Compound & Space group & Case & Functional & Remark & Result & measured \\
\hline
fluorite-type platinum dialuminide & Fm-3m, No. 225 & under uniaxial strain of -2.4% in the [111] direction & DFT-r2SCAN & - & a 5.891 Å; volumetric mass density 8.096 g/cm3; mean nearest-neighbor separation 2.532 Å; shortest Al–X distance (X in the first shell) 2.532 Å; longest Al–neighbour distance in the first coordination sphere 2.558 Å; ⟨ε$_{⊥}$⟩ 0.848 % & unstrained PtAl2 (cF12, Fm-3m): a = 5.92 Å; unstrained PtAl2 (Fm-3m): density 7.963 g/cm³ (X-ray) \\
L12 TaCo$_{3}$ & - & +1.5% (001) biaxial strain & EAM (force field) & - & volume 12.5 A^3/atom & unstrained TaCo3 (Pm-3m): volume 12.36 Å³/atom (diffraction) \\
HgMg$_{3}$Te$_{4}$ & Amm2, No. 38 & - & DD-RSH-CAM & - & calculated energy gap 2.11 eV & - \\
LaFe$_{2}$C$_{2}$ & I4/mmm, No. 139 & +4.5% (001) biaxial strain & DFT-HSE06 & - & volume 12.9 A^3/atom & - \\
MgTe & R-3m & +1% uniaxial strain along [11-20] & vdW-DF & - & volume 36.1 A^3/atom & unstrained MgTe (P63mc): volume 32.42 Å³/atom (diffraction) \\
Cs$_{2}$SrMnBr$_{6}$ & P-3m1, No. 164 & - & r²SCAN+rVV10 & - & largest local magnetic moment (spin contribution) 4.607 μ_B & - \\
Au$_{2}$AgZn & P4/mmm, No. 123 & - & DFT-PBEsol & - & enthalpy of formation -0.16 eV/atom & - \\
SrTa$_{2}$O$_{6}$ (strontium metatantalate) & C2/m, No. 12 & - & DFT-HSE06 & - & calculated direct gap E$_{g}$,dir 5.711 eV & SrTa2O6 (orthorhombic, Pnma): band gap 4.4 eV \\
HfTi$_{2}$Se$_{6}$ & P-31m, No. 162 & - & r²SCAN+rVV10 & - & volume 23.2 A^3/atom & - \\
CaLaAsS & R3m, No. 160 & - & AM05 & - & volume 26.3 A^3/atom & - \\
Sc$_{2}$BiSbO$_{8}$ & Immm, No. 71 & - & HISS+SOC & - & electron band mass 0.37 m0 & - \\
MgZnSe$_{2}$ & R-3m, No. 166 & - & AFQMC & - & atomisation energy per atom 3.067 eV/atom & - \\
HfPdSi & Pnma, No. 62 & - & DFT-PBEsol & - & volume 15.7 A^3/atom & volume 16.05 Å³/atom (diffraction) \\
RbTl$_{2}$NbSe$_{4}$ & I-42m, No. 121 & - & TPSS & - & enthalpy of formation -0.78 eV/atom & - \\
Nb$_{2}$RuAl$_{3}$ & P6$_{3}$/mmc, No. 194 & - & revTPSS & - & calculated energy gap 0.00 eV & - \\
AlBiTe$_{2}$ & C2/c, No. 15 & - & DFT-HSE06 & - & volume 31.0 A^3/atom & - \\
SrCoSi & P4/nmm, No. 129 & - & PBEsol+DMFT & - & largest long-lived d-shell local moment in the paramagnetic state 0.097 μ_B; largest instantaneous d-shell magnetic moment 1.349 μ_B; quasiparticle mass enhancement 1/Z 1.130 & - \\
Ca$_{2}$PdNiZn & Imm2, No. 44 & - & DFT-PBEsol & - & Debye temperature from elastic wave velocities 297.0 K & - \\
Ba$_{2}$Zn$_{4}$Bi$_{3}$P & C222, No. 21 & - & DFT-r2SCAN & - & lowest optical phonon frequency at Γ (imaginary shown as negative) 41.17 1/cm & - \\
ZrTa$_{3}$B$_{4}$ & Pmm2, No. 25 & - & PET-OMat-S (machine-learned potential) & without LO-TO splitting & highest phonon wavenumber at q = 0 (without LO–TO splitting) 653 1/cm & - \\
Sr$_{3}$Ca$_{3}$Pt$_{3}$Ag$_{2}$Au & C2, No. 5 & +1.2% (100) biaxial strain & DFT-r2SCAN & - & a 9.907 Å; lattice parameter b 11.32 Å; length of lattice vector c 6.212 Å; volumetric mass density 7.163 g/cm3; mean nearest-neighbor separation 2.962 Å; shortest Ag–X distance (X in the first shell) 2.797 Å & - \\
GaAl$_{3}$N$_{4}$ & Amm2, No. 38 & -1% (001) biaxial strain & PET-OMAD-S (machine-learned potential) & - & volume 10.6 A^3/atom & - \\
NiCo3GeSi3 & R3 & - & SCAN & - & D(E) averaged from about 0.2 eV below to about 0.2 eV above E$_{F}$ 0.382 states/eV per atom & - \\
CdZn$_{4}$Se$_{4}$Te & Imm2, No. 44 & P = 2 GPa & MACE-MPA-0+D3(BJ) (machine-learned potential) & - & volume 24.2 A^3/atom & - \\